First-principles data

Measurements on CaV2O4 (Pnma) find a Curie-Weiss temperature of -418 K (from the magnetic susceptibility, on a single crystal). Measurements on CaV2O4 (calcium ferrite type, Pnma) find a Néel temperature of 78 K (sample dependent, probably through Ca deficiency). At the r²SCAN level, CaV2O4 (space group P21/c) shows a Néel transition temperature of 94 K, a magnetic transition temperature from mean-field theory (MFT) of 237 K, a Weiss constant θ of -33 K, a spin-wave bandwidth of 89 meV, a maximum magnon propagation speed of 13 km/s and a minimum spin-wave velocity of 3.6 km/s.

At the r²SCAN level, CaSi<sub>7</sub>N<sub>10</sub> (space group Pc) (remark: signs depend on the cell's orientation) shows a second-order nonlinear coefficient d<sub>13</sub> of -0.30 pm/V and a second-order nonlinear coefficient d<sub>33</sub> of -0.12 pm/V.

According to r2SCAN+rVV10, Ba<sub>4</sub>Pt<sub>2</sub>Bi<sub>5</sub> (space group P2/m) has an EFG tensor eigenvalue V<sub>zz</sub> for Pt of 24.3 ×10²¹ V/m² and a platinum electric field gradient (EFG) asymmetry parameter of 0.54.

According to r²SCAN, Sc<sub>5</sub>MgSn<sub>3</sub> (space group P6<sub>3</sub>/mcm) has a Curie temperature T<sub>C</sub> of 329 K, a spin-wave stiffness constant D of 529 meV Å² and a magnetic exchange stiffness (A<sub>ex</sub>) of 2.9 pJ/m.

According to r²SCAN, Ti5PdPt4 (space group P4/mmm) has an EFG tensor eigenvalue V<sub>zz</sub> for Pd of -0.20 ×10²¹ V/m², a magnitude of C<sub>Q</sub>(Pd) of 3.25 MHz and a highest ν<sub>NQR</sub>(Pd) of 0.976 MHz.

At the HSE06 + spin-orbit coupling level, electrons in CaB4O6F2 (space group P-1) shows a Seebeck coefficient α for a doping density of 1e+21/cm³ at 600 K of -41 μV/K.

According to HSE06 + spin-orbit coupling, SnAs4Te7 (space group P-3m1) has a conductivity-to-relaxation-time ratio (undoped, c direction, 300 K) of 0.058 ×10¹⁸ per Ω m s, a conductivity-to-relaxation-time ratio (undoped, c direction, 600 K) of 0.54 ×10¹⁸ per Ω m s and a conductivity-to-relaxation-time ratio (undoped, c direction, 900 K) of 1.7 ×10¹⁸ per Ω m s.

According to r2SCAN + spin-orbit coupling, electrons in BaCu2P4 (space group Fddd) (remark: The undoped crystal's own electrons and holes change the coefficient by 10 μV/K or more up to 10²¹ per cm³ at 300 K, up to 10²¹ at 600 K and up to 10²¹ at 900 K, and the second set's often at heavier doping and lower temperature too. Those values, of which some even have their sign reversed, hang on the overlap, and on giving electrons and holes the same relaxation time. r2SCAN can close a real gap. HSE06 gives these bands no gap) has a Seebeck coefficient α for a doping density of 1e+19/cm³ at 300 K of -1 μV/K.

According to HSE06 + spin-orbit coupling, Ag3VO4 (space group C2/c) has an intrinsic S at T = 900 K along the principal axis with the second-largest σ of -639 μV/K and a thermoelectric power of the undoped crystal along its least conducting principal axis at 900 K of -125 μV/K.

At the r²SCAN level, berlinite (AlPO4) (space group P3121) (at 600 K) shows an ω at 50% κ<sub>ph</sub> accumulation (100 nm grains) of 85 cm^-1 and an ω at 90% κ<sub>ph</sub> accumulation (100 nm grains) of 346 cm^-1.

At the r²SCAN level, Ti3CrCo2 (space group Cmmm) shows a site-averaged Cr spin moment (incl. induced contributions) of 1.03 Bohr magnetons and a site-averaged Co spin moment (incl. induced contributions) of 1.16 Bohr magnetons.

According to r²SCAN, IrPd<sub>2</sub>Zn<sub>4</sub> (space group I4/mmm) has an EFG tensor eigenvalue V<sub>zz</sub> for Ir of 12.2 ×10²¹ V/m², an iridium electric field gradient (EFG) asymmetry parameter of 0.00, a magnitude of C<sub>Q</sub>(Ir) of 241 MHz and a highest ν<sub>NQR</sub>(Ir) of 121 MHz.